DFT results

Q: What does r²SCAN give for AlGa5P4Sb2 (#25) (-1.5% biaxial strain in the (001) plane)?
A: The volume is 22.5 Å³/atom.

Q: What does HSE give for Zr2HfN (#5) (+1% uniaxial strain along [100])?
A: The volume is 18.0 Å³/atom.

Task: estimate the GGA-PBEsol result for Ti2RuHfN2 (#6).
Answer: volume 12.3 Å³/atom

Q: What does HSE give for Ta2CrFe (Fm-3m) (+3% biaxial strain in the (001) plane)?
A: The volume is 14.9 Å³/atom.

Q: What does r2SCAN-L give for TaAlN (P4/nmm)?
A: The volume is 13.2 Å³/atom.

Q: What does r²SCAN give for MgCd3Zn2S6 (P3m1)?
A: The volume is 23.0 Å³/atom.

Q: What does Tersoff (force field) give for GeSi7 (#8) (-0.8% biaxial strain in the (001) plane)?
A: The volume is 20.1 Å³/atom.

Q: What does GGA-PBEsol give for PdScSi (#187)?
A: The volume is 16.2 Å³/atom.

Task: estimate the PET-OMAD-S (machine-learned potential) result for Hg2Cd4S3Se3 (#8).
Answer: volume 26.6 Å³/atom

Q: What does r²SCAN give for CaBaSi4 (#119)?
A: The volume is 23.1 Å³/atom.

Task: estimate the GGA-PBEsol result for Ag2YLaTe4 (#4).
Answer: volume 29.7 Å³/atom

Q: What does optPBE-vdW give for Mg3RhCd2 (P4/mmm)?
A: The volume is 19.2 Å³/atom.

Task: estimate the r²SCAN result for CuMoNb2 (#123).
Answer: volume 15.9 Å³/atom

Q: What does GGA-PBEsol give for RbKPb2S3 (Cm)?
A: The volume is 32.8 Å³/atom.

Task: estimate the r²SCAN result for MoNb2Ta2P5 (#187).
Answer: volume 15.6 Å³/atom

Q: What does r2SCAN+D3(BJ) give for AuPS2 (#6) (+2% biaxial strain in the (100) plane)?
A: The volume is 22.4 Å³/atom.

Task: estimate the PET-OMAD-S (machine-learned potential) result for Li2PbGeS4 (I-42m) (+2.4% uniaxial strain along [001]).
Answer: volume 20.5 Å³/atom

Q: What does r²SCAN give for Mg3CdS4 (P-43m)?
A: The volume is 23.3 Å³/atom.

Task: estimate the DFT-LDA result for WZr5 (#12).
Answer: volume 20.3 Å³/atom

Task: estimate the r²SCAN result for Ni2Ge3O8 (#12).
Answer: volume 10.2 Å³/atom

Q: What does GGA-PBEsol give for Mg2Cd2STe2Se (#38)?
A: The volume is 29.3 Å³/atom.

Task: estimate the vdW-DF3-opt1 result for PdPtCo2Si2 (#99) (+2.25% uniaxial strain along [110]).
Answer: volume 12.7 Å³/atom

Q: What does DFT-LDA give for Zr2Se (#194) (+1% biaxial strain in the (11-20) plane)?
A: The volume is 21.0 Å³/atom.
Experiment gives unstrained Zr2Se (Pnnm) a volume of 19.98 Å³/atom (diffraction).

Q: What does Stillinger-Weber (force field) give for CdHgZn5Te7 (R3m)?
A: The volume is 29.8 Å³/atom.